First-principles data

β-Cs<sub>2</sub>SO<sub>4</sub> by HSEsol => E<sub>f</sub> -2.02 eV atom⁻¹; vs experiment: formation enthalpy = -1443 kJ/mol (orthorhombic)
VMoO5 (space group P4/n) by rev-vdW-DF2 => E<sub>f</sub> -2.24 eV atom⁻¹
K3SmAs2S8 (space group C2/c) by DFT-PBE => E<sub>f</sub> -0.92 eV atom⁻¹
CoS2 (space group Pa-3) by DFT-PBE => E<sub>f</sub> -0.36 eV atom⁻¹; vs experiment: formation enthalpy = -153.13 kJ/mol (298 K)
monoclinic Eu<sub>2</sub>O<sub>2</sub>(SO<sub>4</sub>) (space group C2/c) by revPBE => E<sub>f</sub> -2.14 eV atom⁻¹
cristobalite-type BPO4 (space group I-4) by LAK => E<sub>f</sub> -2.46 eV atom⁻¹
Hg7InS6Cl5 (space group P-1) by HSE06, corrected for spin-orbit coupling => E<sub>f</sub> -0.57 eV atom⁻¹
cubic RbBH<sub>4</sub> (space group F-43m) by optB88-vdW => E<sub>f</sub> -0.45 eV atom⁻¹; vs experiment: RbBH4 (Fm-3m): formation enthalpy = -59 kcal/mol
tetragonal LiOH (space group P4/nmm) by PBE0 => E<sub>f</sub> -1.61 eV atom⁻¹; vs experiment: formation enthalpy = -484.93 kJ/mol (298.15 K)
rhombohedral NaInO<sub>2</sub> (space group R-3m) by HSEsol => E<sub>f</sub> -1.75 eV atom⁻¹
β-Ge<sub>3</sub>N<sub>4</sub> by optB86b-vdW => E<sub>f</sub> -0.15 eV atom⁻¹; vs experiment: Ge3N4 (phase not stated): formation enthalpy = -68.2 kJ/mol, or -0.101 eV/atom (298 K)
Pb2Nb2O3(SeO3)4 (space group C2/c) by BLYP => E<sub>f</sub> -1.51 eV atom⁻¹
tetragonal YCrO<sub>4</sub> (space group I4<sub>1</sub>/amd) by PBE0 => E<sub>f</sub> -2.60 eV atom⁻¹
NaCl-type SrO by LAK => E<sub>f</sub> -2.96 eV atom⁻¹; vs experiment: formation enthalpy = -590.4 kJ/mol (298 K)
orthorhombic ZrSnS<sub>3</sub> (space group Pnma) by PBE+D3 => E<sub>f</sub> -1.18 eV atom⁻¹
rock-salt RbH (space group Fm-3m) by r2SCAN+D3 => E<sub>f</sub> -0.29 eV atom⁻¹; vs experiment: formation enthalpy = -52.3 kJ/mol (powder, tabulated standard enthalpy of formation)
CeRhAs (space group Pnma) by rVV10 => E<sub>f</sub> -1.08 eV atom⁻¹
zircon-type HoVO<sub>4</sub> by LAK => E<sub>f</sub> -3.33 eV atom⁻¹
cubic YPtSb (space group F-43m) by DFT-PBEsol => E<sub>f</sub> -1.23 eV atom⁻¹
YMnO3 (space group P63cm) by vdW-DF3-opt2 => E<sub>f</sub> -2.88 eV atom⁻¹
tolbachite (CuCl2) (space group C2/m) by BLYP (remark: it relaxed far from the starting structure) => E<sub>f</sub> -0.62 eV atom⁻¹; vs experiment: formation enthalpy = -52.3 kcal/mol (298 K)
monoclinic PbCu<sub>2</sub>O<sub>2</sub> (space group C2/c) by r2SCAN, corrected for spin-orbit coupling => E<sub>f</sub> -0.74 eV atom⁻¹
PbO-type FeTe by rVV10 => E<sub>f</sub> 0.01 eV atom⁻¹
monoclinic Zn<sub>2</sub>P<sub>2</sub>S<sub>6</sub> (space group C2/m) by PBE0 => E<sub>f</sub> -0.52 eV atom⁻¹